Simulation summary

GeBi4Te7 in P-3m1, -0.75% uniaxial strain along [1-100] by rVV10 → volume 35 Å³/atom
LuScSi2O7 in C2, +1.2% biaxial strain in the (100) plane by MACE-MPA-0 (machine-learned potential) → volume 12 Å³/atom
tetragonal LaOBiS<sub>2</sub> by r²SCAN+D3(BJ) → volume 23 Å³/atom
W<sub>2</sub>MoN<sub>3</sub> (tungsten molybdenum nitride) in #44 by PBEsol → volume 10 Å³/atom
NbHf<sub>3</sub>O<sub>8</sub> (niobium hafnium oxide) in #21, +0.8% uniaxial strain along [100] by PET-MAD-S 1.6 (machine-learned potential) → volume 14 Å³/atom
Ni3PdGeSi3 in Pm by LDA → volume 13 Å³/atom
Zn<sub>4</sub>GeSiO<sub>8</sub> in #82 by rigid-ion Morse (force field) → volume 12 Å³/atom
Si<sub>5</sub>CGe<sub>4</sub> in #160, +1% uniaxial strain along [1-100] by r2SCAN → volume 19 Å³/atom
Ba<sub>2</sub>BiNbO<sub>6</sub> (barium bismuth niobium oxide) in #123, at 1.5 GPa by PET-MAD-S 1.6 (machine-learned potential) → volume 16 Å³/atom
ordered Sc<sub>0.5</sub>In<sub>0.5</sub>N in #123, +1% uniaxial strain along [110] by LAK → volume 12 Å³/atom
SrLaCuO<sub>4</sub> (strontium lanthanum copper oxide) in #63 by MACE-MPA-0 (machine-learned potential) → volume 13 Å³/atom
Pd (palladium) by GFN1-xTB (tight binding) → volume 16 Å³/atom; vs experimental value: volume = 14.75 Å³/atom (diffraction)
ordered Al<sub>0.5</sub>Ga<sub>1.5</sub>O<sub>3</sub> in #146, +1% biaxial strain in the (0001) plane by PET-OMAD-S (machine-learned potential) → volume 10 Å³/atom
ScLuAl2O6 in Pmma, at 2 GPa by PBE → volume 10 Å³/atom
Pt-Ni-Ag-Cu compound Pt<sub>2</sub>NiAg<sub>2</sub>Cu<sub>7</sub> in #25 by LDA → volume 12 Å³/atom
antiperovskite Sc<sub>3</sub>TlC by SCAN → volume 18 Å³/atom
Hf<sub>2</sub>Mo<sub>2</sub>CN<sub>3</sub> in #166 by PET-MAD-S 1.6 (machine-learned potential) → volume 11 Å³/atom
Mn<sub>3</sub>GeO<sub>4</sub> in #8, +1% uniaxial strain along [010] by rev-vdW-DF2 → volume 12 Å³/atom
Hf4Pt7Ge6 in Im-3m by PET-OMat-S (machine-learned potential) → volume 17 Å³/atom
Cd8S7Se in P3m1 by Stillinger-Weber (force field) → volume 25 Å³/atom
BaSrCa2Ti4O12 in I4/mmm, +1% biaxial strain in the (001) plane by rigid-ion Morse (force field) → volume 12 Å³/atom
SbGa<sub>5</sub>P<sub>3</sub>As<sub>3</sub> in #156, at 4.5 GPa by PET-MAD-S 1.6 (machine-learned potential) → volume 22 Å³/atom
TiO<sub>2</sub> (titanium dioxide) in #152 by GFN1-xTB (tight binding) → volume 17 Å³/atom; vs experimental value: TiO2 (P42/mnm): volume = 10.38 Å³/atom (diffraction)
Si<sub>5</sub>Ge<sub>7</sub> in #8 by BLYP → volume 24 Å³/atom